Comparing methods with experiment: formation energy

### Ca3SiO5 (R3m)
| source | value | notes |
|---|---|---|
| r²SCAN | -3.173 eV/atom | calculated |
| measured | -2929 kJ/mol, or -3.3732 eV/atom | formation enthalpy, hatrurite, 298 K |

### C15 GdRh2
| source | value | notes |
|---|---|---|
| HSE | -0.799 eV/atom | calculated |
| PBE0 | -0.818 eV/atom | calculated |
| LDA | -0.729 eV/atom | calculated |
| r²SCAN | -0.736 eV/atom | calculated |
| GGA-PBEsol | -0.71 eV/atom | calculated |
| vdW-DF3-opt2 | -0.729 eV/atom | calculated |
| GGA-PBE | -0.713 eV/atom | calculated |
| RPBE | -0.702 eV/atom | calculated |
| measured | -196 kJ/mol, or -0.678 eV per atom | formation enthalpy, give or take 0.017, by direct synthesis calorimetry |
| measured | -196.2 kJ/mol, or -0.6778 eV/atom | formation enthalpy, powder, direct synthesis calorimetry |

### MnAl6 (Cmcm)
| source | value | notes |
|---|---|---|
| r²SCAN | -0.116 eV/atom | calculated |
| PET-OMat-S (machine-learned potential) | -0.177 eV/atom | calculated |
| LDA | -0.176 eV/atom | calculated |
| measured | -86.65 kJ/mol, or -0.1283 eV/atom | formation enthalpy |

### C40 VSi2
| source | value | notes |
|---|---|---|
| MACE-MPA-0 (machine-learned potential) | -0.486 eV/atom | calculated |
| GGA-PBE | -0.486 eV/atom | calculated |
| HSE | -0.538 eV/atom | calculated |
| GGA-PBEsol | -0.593 eV/atom | calculated |
| r2SCAN-L | -0.349 eV/atom | calculated |
| r2SCAN+rVV10 | -0.494 eV/atom | calculated |
| PET-MAD-S 1.6 (machine-learned potential) | -0.462 eV/atom | calculated |
| r²SCAN | -0.465 eV/atom | calculated |
| measured | -30 kcal/mol, or -0.434 eV/atom | formation enthalpy, 298 K |
| measured | -122 kJ/mol, or -0.422 eV/atom | formation enthalpy, 298 K, Knudsen effusion mass spectrometry |
| measured | -125.6 kJ/mol, or -0.4339 eV/atom | formation enthalpy, hexagonal |
| measured | -125.52 kJ/mol, or -0.43364 eV/atom | formation enthalpy, 298 K |

### CuSeO3·2H2O (P212121)
| source | value | notes |
|---|---|---|
| r2SCAN+U | -1.009 eV/atom | calculated |
| r²SCAN | -0.938 eV/atom | calculated |
| measured | -998.6 kJ/mol for CuSeO3(H2O)2, or -0.94089 eV/atom | formation enthalpy, single crystal, 298.15 K, reaction calorimetry |

### SrI2 (Pbca)
| source | value | notes |
|---|---|---|
| HSE | -1.966 eV/atom | calculated |
| HSE06+D3 | -1.927 eV/atom | calculated |
| PET-OMat-S (machine-learned potential) | -1.829 eV/atom | calculated |
| r²SCAN | -1.947 eV/atom | calculated |
| GGA-PBEsol | -1.91 eV/atom | calculated |
| r2SCAN+D3(BJ) | -2.21 eV/atom | calculated |
| r2SCAN+rVV10 | -1.941 eV/atom | calculated |
| AM05 | -2.064 eV/atom | calculated |
| measured | -563.1 kJ/mol, or -1.945 eV/atom | formation enthalpy, 298 K |
| measured | -135.5 kcal/mol, or -1.959 eV/atom | formation enthalpy, 298 K |
| measured | -558.1 kJ/mol, or -1.928 eV/atom | formation enthalpy, 298 K |

### rock-salt VO
| source | value | notes |
|---|---|---|
| vdW-DF3-opt2 | -1.848 eV/atom | calculated |
| vdW-DF2 | -1.983 eV/atom | calculated |
| GGA-PBE | -1.67 eV/atom | calculated |
| revPBE+D3 | -1.611 eV/atom | calculated |
| HSE | -2.483 eV/atom | calculated |
| SCAN | -2.325 eV/atom | calculated |
| r²SCAN | -2.228 eV/atom | calculated |
| PBE+D3 | -1.671 eV/atom | calculated |
| measured | -431 kJ/mol, or -2.23 eV/atom | formation enthalpy, 298 K |
| measured | -431.8 kJ/mol, or -2.238 eV/atom | formation enthalpy, face-centred cubic, 298 K |
| measured | -100 kcal/mol, or -2.17 eV/atom | formation enthalpy, 298 K |
| measured | -440 kJ/mol, or -2.3 eV/atom | formation enthalpy, 298 K |

### rhombohedral GeSb2Te4
| source | value | notes |
|---|---|---|
| GGA-PBE | 0.005 eV/atom | calculated |
| LDA | -0.104 eV/atom | calculated |
| r2SCAN+rVV10 | -0.105 eV/atom | calculated |
| r²SCAN | -0.097 eV/atom | calculated |
| vdW-DF3-opt2 | -0.111 eV/atom | calculated |
| MACE-MPA-0 (machine-learned potential) | -0.026 eV/atom | calculated |
| PET-MAD-S 1.6 (machine-learned potential) | 0.033 eV/atom | calculated |
| GGA-PBEsol | -0.022 eV/atom | calculated |
| measured | -79.14 kJ/mol, or -0.1172 eV/atom | formation enthalpy, layered tetradymite-like, 298 K, silver-saturated, extrapolated from 455-505 K, EMF of galvanic cells |

### KH3F4 (R-3c)
| source | value | notes |
|---|---|---|
| r2SCAN+rVV10 | -2.114 eV/atom | calculated |
| r²SCAN | -2.083 eV/atom | calculated |
| GGA-PBE | -1.978 eV/atom | calculated |
| measured | -1577 kJ/mol, or -2.043 eV/atom | formation enthalpy, 298.15 K, National Bureau of Standards evaluated thermochemical data |

### byströmite (MgSb2O6)
| source | value | notes |
|---|---|---|
| the RPA on formation and cohesion (on r2SCAN's orbitals) | -1.98 eV/atom | calculated |
| SevenNet-l3i5 (machine-learned potential) | -1.758 eV/atom | calculated |
| MACE-MPA-0 (machine-learned potential) | -1.932 eV/atom | calculated |
| r²SCAN | -1.954 eV/atom | calculated |
| HSE | -1.785 eV/atom | calculated |
| GGA-PBE | -1.769 eV/atom | calculated |
| GGA-PBEsol | -1.884 eV/atom | calculated |
| r2SCAN+D3(BJ) | -2.005 eV/atom | calculated |
| measured | -1733 kJ/mol, or -1.996 eV per atom | formation enthalpy, at 298 K, from the Gibbs energy and entropy |

### ε-Cu3Sn (Pmmn)
| source | value | notes |
|---|---|---|
| BEEF-vdW | 0.009 eV/atom | calculated |
| HSE | -0.053 eV/atom | calculated |
| SevenNet-0 (machine-learned potential) | -0.003 eV/atom | calculated |
| LDA | -0.012 eV/atom | calculated |
| GGA-PBE | 0.005 eV/atom | calculated |
| r²SCAN | 0.032 eV/atom | calculated |
| GGA-PBEsol | -0.024 eV/atom | calculated |
| PET-MAD-S 1.6 (machine-learned potential) | 0.028 eV/atom | calculated |
| measured | -32.8 kJ/mol, or -0.085 eV/atom | formation enthalpy, orthorhombic Cu3Ti type |

### Ag3AsS3 (R3c)
| source | value | notes |
|---|---|---|
| MACE-MPA-0 (machine-learned potential) | -0.109 eV/atom | calculated |
| GGA-PBE | -0.109 eV/atom | calculated |
| PET-MAD-S 1.6 (machine-learned potential) | -0.184 eV/atom | calculated |
| PET-OMat-S (machine-learned potential) | -0.109 eV/atom | calculated |
| r²SCAN | -0.166 eV/atom | calculated |
| r2SCAN+rVV10 | -0.154 eV/atom | calculated |
| GGA-PBEsol | -0.093 eV/atom | calculated |
| HSE | -0.176 eV/atom | calculated |
| measured | -111 kJ/mol, or -0.165 eV per atom | formation enthalpy, by high-temperature calorimetry |
| measured | -111.3 kJ/mol, or -0.1648 eV/atom | formation enthalpy, powder, 298 K, high-temperature reaction calorimetry |
| measured | -121.4 kJ/mol, or -0.1797 eV/atom | formation enthalpy, powder, 298 K, EMF with solid electrolyte |

### Rb2SiF6 (Fm-3m)
| source | value | notes |
|---|---|---|
| SevenNet-0 (machine-learned potential) | -3.128 eV/atom | calculated |
| LDA | -3.529 eV/atom | calculated |
| GGA-PBEsol | -3.197 eV/atom | calculated |
| GGA-PBE | -3.146 eV/atom | calculated |
| r²SCAN | -3.42 eV/atom | calculated |
| SevenNet-l3i5 (machine-learned potential) | -3.194 eV/atom | calculated |
| PET-MAD-S 1.6 (machine-learned potential) | -3.444 eV/atom | calculated |
| r2SCAN+rVV10 | -3.463 eV/atom | calculated |
| measured | -678.4 kcal/mol, or -3.269 eV/atom | formation enthalpy, 298 K |
| measured | -2838 kJ/mol, or -3.268 eV/atom | formation enthalpy, single crystal, 298 K |
| measured | -2912 kJ/mol, or -3.353 eV/atom | formation enthalpy, 298.15 K, National Bureau of Standards evaluated thermochemical data |

### InTe (I4/mcm)
| source | value | notes |
|---|---|---|
| LDA | -0.269 eV/atom | calculated |
| HSEsol | -0.354 eV/atom | calculated |
| GGA-PBEsol | -0.253 eV/atom | calculated |
| r²SCAN | -0.387 eV/atom | calculated |
| PET-OMAD-S (machine-learned potential) | -0.256 eV/atom | calculated |
| GGA-PBE | -0.289 eV/atom | calculated |
| HSE06+D3 | -0.345 eV/atom | calculated |
| SevenNet-l3i5 (machine-learned potential) | -0.297 eV/atom | calculated |
| measured | -17.2 kcal/mol, or -0.373 eV/atom | formation enthalpy, 298 K |
| measured | -71.2 kJ/mol, or -0.369 eV/atom | formation enthalpy, 298.15 K, direct synthesis in a calorimetric bomb |

### γ-MoC
| source | value | notes |
|---|---|---|
| GGA-PBEsol | -0.225 eV/atom | calculated |
| MS2 | -0.094 eV/atom | calculated |
| r2SCAN+rVV10 | -0.188 eV/atom | calculated |
| PET-OMAD-S (machine-learned potential) | -0.222 eV/atom | calculated |
| r²SCAN | -0.16 eV/atom | calculated |
| HSE | -0.185 eV/atom | calculated |
| GGA-PBE | -0.196 eV/atom | calculated |
| SevenNet-l3i5 (machine-learned potential) | -0.185 eV/atom | calculated |
| measured | -8.4 kJ/mol, or -0.0435 eV/atom | formation enthalpy, simple hexagonal, 298 K |

### Na2Cr2O7 (P-1)
| source | value | notes |
|---|---|---|
| r²SCAN | -1.964 eV/atom | calculated |
| measured | -1979 kJ/mol, or -1.865 eV/atom | formation enthalpy, 298 K |
| measured | -1978.6 kJ/mol, or -1.8643 eV/atom | formation enthalpy, 298 K |
| measured | -1962 kJ/mol, or -1.849 eV/atom | formation enthalpy |